Simulation summary

1. monoclinic Ba2SbAsO6 (space group Cm): BLYP mean electron mass 0.38 m_e
2. Sn3SeTe2 (space group P-3m1): PBEsol lowest optical phonon at the zone centre (negative if imaginary) 28.76 cm⁻¹
3. CsKSF6 (space group P312): DD-RSH-CAM calculated smallest direct gap 8.459 eV, median energy of the optical transitions 14.98 eV
4. rhombohedral CrBiSe2 (space group R-3m): SevenNet-l3i5 (machine-learned potential) energy of formation -0.41 eV/atom
5. orthorhombic Sn2BiAsSe5 (space group Cmc21), at the lattice parameters of Sn2BiSbSe5: HSE06 calculated band gap 0.33 eV
6. VWS3Se (space group P3m1), at 8 GPa: rVV10 density of states within about 0.4 eV of the Fermi level 0.312 states/eV per atom, spin polarisation near the Fermi level -26.01 %, largest spin moment on one atom 0.685 μB
7. cubic NiH3 (space group Pm-3m): PBEsol+DMFT largest lasting moment of a d shell in the paramagnet 0.049 μB, largest instantaneous moment of a d shell 1.024 μB, mass enhancement of the quasiparticles 1.200
8. monoclinic TiSeS4 (space group P2/m), biaxial ε_∥ = -2.4%, (100) plane: PET-OMAD-S+D3(BJ) (machine-learned potential) volume 17.7 Å³/atom
9. rhombohedral RbUF6 (space group R-3): PBEsol volume 17.5 Å³/atom
10. cubic Y3Tl (space group Pm-3m), biaxial ε_∥ = -0.75%, (111) plane: LDA volume 25.8 Å³/atom
11. cubic SiCl4 (silicon tetrachloride) (space group I-43m), pressure: 1.5 GPa: r2SCAN+D3(BJ) volume 27.9 Å³/atom
12. monoclinic Au8Sn3 (space group C2/m): r²SCAN (remark: without LO-TO splitting) top optical phonon 156 cm-1
13. orthorhombic Mg4Sn3 (space group Immm): PET-OMat-S (machine-learned potential) (remark: without LO-TO splitting) top optical phonon 222 cm-1
14. tetragonal RhSn2 (space group I4/mcm), biaxial ε_∥ = +1%, (001) plane: PBEsol volume 19.6 Å³/atom; vs lab value: unstrained RhSn2 (I4/mcm): volume = 19.25 Å³/atom (diffraction)
15. Ni3Al (space group Cmmm): HSE06 (remark: doubtful) mean Fermi velocity 3.858 10⁵ m/s
16. cubic PdPt3In4 (space group Im-3m), ε = +1.5% along [110], all other strain components zero: BLYP calculated band gap 0.00 eV
17. tetragonal ZrRhAl5 (space group P4/mmm): SevenNet-l3i5 (machine-learned potential) bulk modulus 105 GPa
18. SiN2 (space group Pa-3), +2.4% uniaxial strain along [001], other dimensions held: r²SCAN calculated smallest direct gap 6.167 eV
19. monoclinic Pt2ZnSi2 (space group C2/m): PBEsol density of states within about 0.2 eV of the Fermi level 0.284 states/eV per atom, shear modulus (Hill average) 60.73 GPa, Young's modulus (Hill average) 161.9 GPa, Poisson's ratio (Hill average) 0.333, longitudinal speed of sound in a polycrystal 4.759 km/s, transverse speed of sound in a polycrystal 2.382 km/s
20. monoclinic Bi3GaS3Te3 (space group Pm): r2SCAN+rVV10 hole mass (harmonic mean over directions) 0.595 m_e
21. orthorhombic CrSi (chromium monosilicide) (space group P212121): r²SCAN calculated band gap 0.00 eV; vs lab value: CrSi (P213): band gap = 0 eV (metallic, no gap)
22. ZrRuCoMg (space group F-43m), on the lattice of ZrRuCoAl: PBEsol net moment 0.00 μB/atom
23. orthorhombic Cu2CrSiSe4 (space group Pmn21), biaxial ε_∥ = +2.4%, (100) plane: PET-OMat-S (machine-learned potential) volume 22.5 Å³/atom
24. BaIrO2 (space group Cmcm), +2% biaxial strain in the (010) plane: r²SCAN longest distance from O to its first shell of neighbours 2.034 Å, strain normal to the (010) plane -1.322 %